Calculated properties

[r²SCAN] NbW2Ta in P2/m, -0.8% biaxial strain in the (001) plane: volume = 16.7 A^3/atom
[GGA-PBE] W6PdZn in P4/mmm, No. 123: formation enthalpy = 0.24 eV per atom
[GGA-PBE] RbCaBr2I in Pmma, +1.2% uniaxial strain along [001]: volume = 41.2 A^3/atom
[GGA-PBEsol] LaRu2BiO6 in R32, No. 155: density ρ = 8.935 g/cc, mean NN distance = 2.092 Å, a = 5.737 Å, c = 12.64 Å, average distance from the Ru site to its 6 nearest neighbors = 2.033 Å
[vdW-DF-cx] Co2RhNiP2 in P-62m, No. 189, at a pressure of 5 GPa: total magnetic moment per atom = 0.04 μB/atom
[RPBE] TiWRuCu in P4mm, No. 99, constrained to the TiWAgCu lattice: electronic DOS in a window of about ±0.2 eV centered on the Fermi energy = 0.771 states/eV per atom, mean Fermi speed = 2.961 10⁵ m/s
[GGA-PBEsol] EuGaO3 in C2/m, No. 12: B0 = 135 GPa
[LDA] MgSe in P63mc, No. 186: calculated minimum direct band gap = 2.281 eV; vs experiment: MgSe (zinc blende, F-43m): band gap 4.05 eV (300 K)
[PET-OMAD-S (machine-learned potential)] orthorhombic tridymite (SiO2) in C2221, No. 20: volume = 15.4 A^3/atom; vs experiment: volume 15.08 Å³/atom (diffraction)
[revTPSS] γ-WO3, under uniaxial strain of +0.8% in the [001] direction (remark: doubtful: the cells may differ in a second way, such as a distortion that only some of them made, so their differences needn't come from the stated change): electron effective mass m* = 0.37 m_0; vs experiment: unstrained WO3 (P21/c): electron mass 0.9 m_e (298 K, approximate value)
[GGA-PBE] ilmenite-type ZnSnO3: volume = 12.1 A^3/atom
[r2SCAN+D3(BJ)] SiSSe in P1: calculated minimum direct band gap = 3.042 eV
[WC] ScSbSeTe2, isolated sheet (remark: doubtful): VBM depth below vacuum = 5.79 eV
[GGA-PBE] Ba2ZrTaO6 in P4/mmm, No. 123: density ρ = 7.335 g/cc, mean NN distance = 2.240 Å, a = 4.173 Å, c = 8.357 Å, average distance from the Zr site to its 6 nearest neighbors = 2.108 Å
[GGA-PBE] Ba2SrTi3O9 in Cmmm, No. 65, under uniaxial strain of -0.75% in the [001] direction: volume = 12.7 A^3/atom
[GGA-PBEsol] Bi3As5 in R3m: lowest ω_opt(Γ) (< 0 if imaginary) = 37.01 1/cm